BaSn2S5 (Pccn): theory against experiment

Volume. Calculations give 25.56 Å³/atom with AM05, 23.89 Å³/atom with DFT (LDA), 26.08 Å³/atom with DFT-HSE06, 25.37 Å³/atom with rev-vdW-DF2, 24.81 Å³/atom with DFT-PBEsol, 28.73 Å³/atom with RPBE, 26.03 Å³/atom with DFT-r2SCAN, 24.83 Å³/atom with vdW-DF-cx, 26.67 Å³/atom with DFT-PBE, 25.31 Å³/atom with r2SCAN+rVV10, 25 Å³/atom with PBE+D3, 28.1 Å³/atom with B3LYP, 25.33 Å³/atom with r2SCAN+D3 and 26.07 Å³/atom with PBE0. Measurements give 25.21 Å³/atom (293 K, diffraction).